Calculated properties

| crystal | space group | case | experimental value | method | remark | result |
|---|---|---|---|---|---|---|
| B | Pnnm | - | B (R-3m): volume = 7.87 Å³/atom (diffraction) | r2SCAN+rVV10 | - | V/N 7.0 Å3/atom |
| zircon-type lutetium orthovanadate | - | - | - | r²SCAN | - | self-trapped electron level depth 1.09 eV; electron self-trapping energy 0.24 eV; E_CBM − E_level for an electron self-trapped on vanadium 1.09 eV |
| SrCuP | P63/mmc | - | - | r²SCAN | - | computed Eg 0.00 eV |
| Sr13Ir2 | P-1 | (011) surface | - | r²SCAN | - | vacuum work function 2.52 eV |
| MnV2TeO7 | P-1 | - | - | r²SCAN | - | maximum on-site magnetic moment 3.97 μB; Js 0.57 T; E(lowest non-FM order) − E(FM) 1 meV per magnetic atom |
| scandium hafnium nitride Sc2Hf3N4 | C2/m | - | - | r²SCAN | - | specific surface energy of the easiest face in its most favourable termination 1.57 J/m²; Φ (lowest-energy face, lowest-energy termination) 2.62 eV |
| CoTi2O5 | Cmcm | (023) surface | - | r2SCAN+U+rVV10 | - | E_surf 1.04 J/m² |
| double perovskite LiSm2IrO6 | - | - | - | r²SCAN | - | density 8.43 g cm⁻³; energy relative to competing phases -19 meV atom⁻¹ |
| potassium bismuth oxide KBiO2 | C2/c | (010) surface plane | - | r²SCAN | - | E_surf 0.20 J/m² |
| magnesium hafnium tantalum oxide Mg16Hf7TaO32 | C2/m | - | - | r²SCAN | - | V/N 12.7 Å3/atom |
| erbium molybdenum carbide ErMoC2 | Pnma | - | - | r²SCAN | - | V/N 12.7 Å3/atom |
| CuAuAl2O4 | P-6m2 | - | - | r²SCAN | - | magnetic moment 0.00 μB per atom |
| Cu2ZrIn | Fm-3m | - | - | r²SCAN | - | density 8.50 g cm⁻³; energy relative to competing phases -27 meV atom⁻¹; cohesive energy per atom 4.25 eV/atom; density of states at the Fermi energy 0.32 per eV per atom |
| chalcopyrite zinc silicon phosphide | I-42d | - | - | DD-RSH-CAM with spin-orbit coupling | - | computed energy by which the lowest direct gap exceeds the band gap with the DD-RSH-CAM functional 0.00 eV |
| MgSe2O5 (magnesium diselenite) | Pbcn | - | - | r²SCAN | - | formation energy per atom -1.42 eV/atom |
| Gd-Ir-In compound GdIrIn | P-62m | (11-21) surface plane | - | RPBE | - | Ead of H using RPBE -0.44 eV; *CH3 adsorption energy ΔE from RPBE 0.53 eV; ΔE(*H) − ΔE(*CH3) (GGA-RPBE) -0.97 eV |
| cobalt aluminum germanide Co2AlGe | Fm-3m | (110) surface plane | - | the study of adsorption in BEEF-vdW (on RPBE's structures) | - | BEEF-vdW error estimate for E_ads(O) 0.29 eV |
| magnesium cadmium zinc selenide Mg2CdZnSe4 | I-42m | - | - | r2SCAN+rVV10 | - | density 4.39 g cm⁻³; energy relative to competing phases 20 meV atom⁻¹; cohesive energy per atom 3.29 eV/atom |
| La-Cu-Ag compound La2Cu2Ag | Cmmm | neutral Cu vacancy defect (Vac_Cu), copper chemical potential at its upper limit | - | LDA | - | formation energy 0.73 eV |
| Pu-Ni-Ga compound PuNi2Ga | P63/mmc | - | - | r²SCAN | - | magnetic moment 0.00 μB per atom |
| strontium protactinium oxide Sr3PaO6 | P21/c | - | - | r²SCAN | the magnetic order is undecided | magnetic moment 0.10 μB per atom |
| KAlTe2 | I4/mcm | (211) surface | - | r2SCAN+rVV10 | - | E_surf 0.38 J/m² |
| strontium tin tantalum oxide Sr7SnTa32O88 | P312 | - | - | r²SCAN | - | V/N 13.1 Å3/atom |
| silver mercury aluminum sulfide AgHg2AlS4 | I-42m | interstitial Na (Na_i) | - | a hydrogen-like model (on r2SCAN's band mass) | a hydrogen-like estimate | donor transition level below the conduction band minimum 0.01 eV; depth ΔE of the deepest defect level from the closer of Ec and Ev 0.01 eV |